Computed values

* NbRuRhGa (space group F-43m): r2SCAN (remark: without LO-TO splitting) ω$_{max}$(Γ) 188 cm^-1
* SnCl3 (space group C2/m), at 8 GPa: HSE06+D3 (remark: doubtful: the cells may differ in a second way, such as a distortion that only some of them made, so their differences needn't come from the stated change) computed E$_{g}$^dir 3.053 eV
* Lu$_{3}$N$_{4}$Nb (space group Cmmm, No. 65): PBEsol bulk modulus K 223 GPa
* Mg$_{4}$O$_{5}$Zn (space group I4/mmm, No. 139): PBEsol+D3(BJ) computed E$_{g}$^dir 3.679 eV
* Cu$_{3}$KO$_{2}$ (space group P-3m1, No. 164): PBEsol hole effective mass (harmonic mean over directions) 0.821 m_0, G$_{Hill}$ 6.42 GPa, isotropic Young's modulus in the Voigt–Reuss–Hill (VRH) scheme 17.39 GPa, elastic modulus C$_{11}$ 50.82 GPa, elastic modulus C$_{12}$ 24.16 GPa
* CdSe$_{4}$Zn$_{3}$ (space group P-43m, No. 215): PBEsol formation energy per atom -0.6 eV/atom
* C$_{2}$NO$_{3}$Y$_{6}$ (space group C2/m, No. 12), at p = 6 GPa: PBEsol (remark: without LO-TO splitting) ω$_{max}$(Γ) 577 cm^-1
* Ba2Ca2SiGeTe8 (space group Pm): r2SCAN cell volume per atom 36 Å³ per atom
* RbH2SeI (space group Pmma): PBEsol cell volume per atom 31 Å³ per atom
* As$_{4}$GeMg$_{2}$Pb (space group I-4, No. 82): LDA (remark: doubtful: it includes the strain energy of another functional's geometry) formation energy per atom -0.2 eV/atom
* Fe$_{2}$GeMn (space group Fm-3m, No. 225): HSE06 net spin moment 2.5 μB/atom [observed: Fe2GeMn (alloy, P63/mmc): saturation moment per atom = 1.375 μB (saturation magnetization)]
* Ra$_{2}$S$_{2}$SeSr (space group C2/c, No. 15): r2SCAN G$_{Hill}$ 24.26 GPa, isotropic Young's modulus in the Voigt–Reuss–Hill (VRH) scheme 60.84 GPa, frequency of the highest optical mode at Γ in the computed cell 221.3 cm^-1, alloy formation enthalpy from the Immm parent compounds Ra$_{2}$SrS$_{3}$ and Ra$_{2}$SrSe$_{3}$ 5.595 meV/atom, VRH Poisson's ratio 0.254, longitudinal sound velocity v$_{l}$ (polycrystalline) 3.673 km s⁻¹
* BaAgAuGa2 (space group Imm2): PET-OMat-S (machine-learned potential) G$_{Hill}$ 14.46 GPa, isotropic Young's modulus in the Voigt–Reuss–Hill (VRH) scheme 39.73 GPa, VRH Poisson's ratio 0.374, longitudinal sound velocity v$_{l}$ (polycrystalline) 2.994 km s⁻¹, v$_{t}$ (polycrystal) 1.344 km s⁻¹, Debye temperature derived from elastic moduli 156.2 K
* Ag$_{2}$Sr$_{3}$Zn (space group P2/m, No. 10): r2SCAN cell volume per atom 30 Å³ per atom
* BaLu$_{2}$O$_{4}$ (space group Cmcm, No. 63): r2SCAN cell volume per atom 15 Å³ per atom
* CuIr (space group P4/nmm, No. 129): PBEsol frequency of the lowest Γ-point optical mode (negative values denote imaginary frequencies) 120.5 cm^-1, phonon resistivity ρ$_{ph}$ perpendicular to c at T = 300 K 14.73 micro-ohm cm, phonon contribution to the c-axis resistivity at 300 K 13.22 micro-ohm cm, electron-phonon mass enhancement parameter λ 0.292, mean free path of electrons at 300 K 8.401 nm
* N$_{2}$NbY (space group P6$_{3}$/mmc, No. 194): MS-B86bl computed energy gap 0.0 eV
* Ga2AlB2N5 (space group R3m): PET-OMat-S (machine-learned potential) elastic modulus C$_{44}$ 109.2 GPa, VRH Poisson's ratio 0.300, H$_{V}$ (empirical estimate) 15.22 GPa, longitudinal sound velocity v$_{l}$ (polycrystalline) 8.694 km s⁻¹, v$_{t}$ (polycrystal) 4.645 km s⁻¹, Debye temperature derived from elastic moduli 738.0 K
* Bi$_{2}$Ge$_{2}$Se$_{5}$ (space group R3m, No. 160): LDA computed energy gap 0.0 eV
* AlCu$_{2}$Ni$_{2}$ (space group I4/mmm, No. 139), (001) in-plane biaxial strain of -1%: r2SCAN length of lattice vector a 2.768 Å, unit cell dimension c 14.73 Å, crystal density 7.990 g/cm³, mean NN distance 2.436 Å, minimum first-shell coordination distance d$_{min}$ of Al 2.430 Å, distance from aluminum to the furthest atom in its first coordination sphere 2.430 Å
* WC-type NNb, (10-10) in-plane biaxial strain of -3%: r2SCAN computed energy gap 0.0 eV [observed: unstrained NNb (Fm-3m): band gap = 0 eV (a metal, no gap)]
* Hf$_{2}$N$_{5}$TaW$_{2}$ (space group P3m1, No. 156): r2SCAN room-temperature resistivity 51 micro-ohm cm
* Ag3GaP2O8 (space group C2/m): r2SCAN+D4 (remark: doubtful: it includes the strain energy of another functional's geometry) formation energy per atom -1.8 eV/atom
* NaRhSe$_{2}$ (space group P-3m1, No. 164): HSEsol computed energy gap 1.5 eV
* Hg$_{2}$Rb$_{2}$SnTe$_{4}$ (space group C2/m, No. 12): PBEsol bulk modulus K 21 GPa
* Si$_{2}$Ti$_{2}$V (space group P4/mbm, No. 127), +1% uniaxial deformation along [110], cell otherwise fixed: HISS near-Fermi-level density of states (DOS, window half-width ≈ 0.2 eV) 0.318 states/eV per atom, E$_{strain}$ 1.558 meV/atom, uniaxial stress σ (positive in tension) 3.452 GPa
* AuO$_{4}$Sr$_{2}$ (space group I4/mmm, No. 139): PBEsol bulk modulus K 122 GPa
* GaHSe (space group P1, No. 1): r2SCAN+D3(BJ) (remark: doubtful: the differences between the cells may be largely numerical noise or rounding; without LO-TO splitting) ω$_{max}$(Γ) 4361 cm^-1
* Al$_{7}$As$_{4}$Sb$_{3}$ (space group R3m, No. 160), constrained to the Al$_{7}$P$_{4}$Sb$_{3}$ lattice: LDA computed E$_{g}$^dir 0.693 eV
* BeMg$_{3}$Se$_{4}$ (space group I-42m, No. 121): HSE06 (remark: without LO-TO splitting) ω$_{max}$(Γ) 461 cm^-1
* CaV2O6 (space group C2/m), -4.5% biaxial strain in the (001) plane: PET-MAD-S 1.6 (machine-learned potential) cell volume per atom 14 Å³ per atom
* Ca$_{2}$O$_{6}$Os (space group P-3, No. 147): EV93 computed E$_{g}$^dir 1.231 eV